Li2Ca2Si2O7 (P6122): theory against experiment

Volume: calculated: r²SCAN 11.84 Å³/atom | lab: 11.90 Å³/atom (295 K, diffraction)